WC predicts that MgAgAs-type LuNiSb has a calculated E_g of 0.2 eV. PBEsol gives tetragonal GdCuMnGe₂ (I4̄m2) (-3.6% biaxial strain in the (100) plane, other dimensions held) a calculated E_g of 0.0 eV. HSE06 gives monoclinic GaAl₃PAs₃ (Cm) a calculated E_g of 2.1 eV. HISS+SOC predicts that monoclinic Be₃Hg₂Se₃Te₂ (Cm) has a calculated E_g of 1.5 eV. HSE06 predicts that monoclinic CdMn₄Se₄Te (Cm) (remark: not the ground state) has a calculated E_g of 1.4 eV. HISS gives AuSn2Bi (C2/m) a calculated E_g of 0.0 eV. LDA predicts that NiAs-type ScTe (P63/mmc) (+3% uniaxial strain along [11-20], other dimensions held) has a calculated E_g of 0.0 eV. r2SCAN predicts that monoclinic ScInAl₂N₄ (P2/m) has a calculated E_g of 2.3 eV. mTASK gives Sr2CAs2ClBr (Cm) (-0.5% uniaxial strain along [010]) a calculated E_g of 2.0 eV. PBEsol predicts that tetragonal KTaN₂ (I4̄2d) has a calculated E_g of 2.7 eV. In experiments on KTaN2 (Pbca), the band gap is 2.5 eV (powder, diffuse reflectance). HSE06 gives ε-bismuth sesquioxide (Pccn) (-3% biaxial strain in the (100) plane) a calculated E_g of 3.0 eV. In the lab, unstrained Bi2O3 (α, P21/c) shows a band gap of 2.84 eV (powder). HISS+SOC predicts that tetragonal CsNaOsO₄ (I4̄) has a calculated E_g of 3.2 eV. HLE17 predicts that Au2AlGaSSe3 (P1) has a calculated E_g of 1.6 eV. HSE06 gives monoclinic SnSi₃GeO₉ (C2) a calculated E_g of 4.7 eV. rSCAN predicts that tetragonal Rb₂CaCl₄ (I4/mmm) has a calculated E_g of 5.5 eV. r2SCAN predicts that tetragonal Cu₄P (I4/m) (on the lattice of Cu4As) has a calculated E_g of 0.0 eV. PBEsol predicts that tetragonal Hf₂Zr₃In (P4/mmm) has a calculated E_g of 0.0 eV. v2-sregTM gives La2Ir2Ni (Immm) (+4.5% biaxial strain in the (001) plane, other dimensions held) a calculated E_g of 0.0 eV. M06-HF predicts that CuPt-ordered GaP₀.₅As₀.₅ (remark: doubtful: the k-points may have missed a band edge, or a crossing of bands) has a calculated E_g of 6.1 eV. In the lab, GaP0.5As0.5 (alloy, F-43m) shows a band gap of 2.05 eV. PBEsol predicts that monoclinic zinc metavanadate (C2) has a calculated E_g of 2.5 eV. As measured, ZnV2O6 (C2/m) has a band gap of 2.09 eV (powder, diffuse reflectance). HISS predicts that orthorhombic TaRuNiCu (Pmmm) (-0.8% biaxial strain in the (001) plane) has a calculated E_g of 0.0 eV. HSE06 gives rhombohedral CdHg₂Zn₂S₅ (R3m) a calculated E_g of 1.5 eV. HSEsol+SOC gives orthorhombic ZrTaNb₂N₄ (Pmm2) a calculated E_g of 0.0 eV. B3LYP gives rock-salt CaO (Fm-3m) (+3.6% shear strain between [110] and [001]) a calculated E_g of 5.6 eV. In experiments on unstrained CaO (rocksalt, Fm-3m), the band gap is 6.9 eV. HSE03 predicts that Mg4CuGa (I422) (+3% biaxial strain in the (100) plane) has a calculated E_g of 0.0 eV. LDA predicts that orthorhombic Zr₆Ta₃Ir₂Rh (Cmmm) (+1.5% biaxial strain in the (100) plane) has a calculated E_g of 0.0 eV. mTASK predicts that triclinic CsSiS₃ (P1̄) (-1.5% uniaxial strain along [100]) has a calculated E_g of 3.8 eV. HSEsol+SOC gives tetragonal BaSr₃Ni₄Si₄ (I4mm) a calculated E_g of 0.0 eV. B3PW91 predicts that hexagonal BaPdO₃ (P6₃mc) (+2.4% uniaxial strain along [11-20]) has a calculated E_g of 3.6 eV. DSH gives orthorhombic silicon(II) chloride (Pnma) a calculated E_g of 4.3 eV. HSE06 gives tetragonal cadmium monosulfide (P4₂/mnm) (-3.6% uniaxial strain along [110], other dimensions held) a calculated E_g of 2.0 eV. Experiment gives unstrained CdS (phase not stated) a band gap of 2.42 eV (direct, bulk). HSE06 gives trigonal RbCdInBr₆ (P312) (on the lattice of RbCdInCl6) a calculated E_g of 4.0 eV.